{"formula": "tetragonal PbZrCa2O6", "sg": "P4/mmm", "xc": "DFT (PBE)", "volume [Å³ per atom]": 14.7}
{"formula": "CuAu-I ordered GaInAs2", "xc": "r2SCAN meta-GGA", "volume [Å³ per atom]": 25.5}
{"formula": "Cs6FeZnCl10", "sg": "I-42m", "xc": "DFT (PBEsol)", "volume [Å³ per atom]": 33.2}
{"formula": "tetragonal Co6FeMn", "sg": "P4/mmm", "xc": "DFT (PBE)", "volume [Å³ per atom]": 11.1}
{"formula": "rhombohedral Ga2AsBr", "sg": "R3m", "case": "under biaxial strain of -0.5% in the (0001) plane", "xc": "DFT-LDA", "volume [Å³ per atom]": 25.9}
{"formula": "monoclinic InGa5N6", "sg": "C2/m", "xc": "PET-OMat-S (machine-learned potential)", "volume [Å³ per atom]": 10.5}
{"formula": "fcc iron", "sg": "Fm-3m", "xc": "EAM (force field)", "volume [Å³ per atom]": 11.9, "measured": "volume 11.58 Å³/atom (diffraction)"}
{"formula": "Ag9InSn2", "sg": "P-6m2", "case": "+2.4% biaxial strain in the (11-20) plane", "xc": "DFT (PBE)", "volume [Å³ per atom]": 20.3}
{"formula": "orthorhombic Zn2Mg3S5", "sg": "Immm", "case": "-2% strain applied along the [010] axis", "xc": "DFT (PBEsol)", "volume [Å³ per atom]": 16.6}
{"formula": "GeSi4C5", "sg": "Cm", "xc": "GFN1-xTB (tight binding)", "volume [Å³ per atom]": 11.5}
{"formula": "rhombohedral PtSiCSn", "sg": "R3m", "case": "external pressure of 8 GPa", "xc": "rev-vdW-DF2", "volume [Å³ per atom]": 14.7}
{"formula": "MnZn4S5", "sg": "P63mc", "xc": "DFT (PBE)", "volume [Å³ per atom]": 20.5}
{"formula": "tetragonal PdMoGe", "sg": "P4/nmm", "xc": "PW91", "volume [Å³ per atom]": 16.3}
{"formula": "rock-salt titanium mononitride", "case": "under biaxial strain of +2% in the (110) plane", "xc": "GFN1-xTB (tight binding)", "volume [Å³ per atom]": 9.4, "measured": "unstrained TiN (Fm-3m): volume 9.51 Å³/atom (diffraction)"}
{"formula": "trigonal Zn3Cd3S5Se", "sg": "P3m1", "xc": "Stillinger-Weber (force field)", "volume [Å³ per atom]": 22.7}
{"formula": "TiO2", "sg": "P6422", "xc": "DFT (PBE)", "volume [Å³ per atom]": 20.2, "measured": "TiO2 (P42/mnm): volume 10.41 Å³/atom (diffraction)"}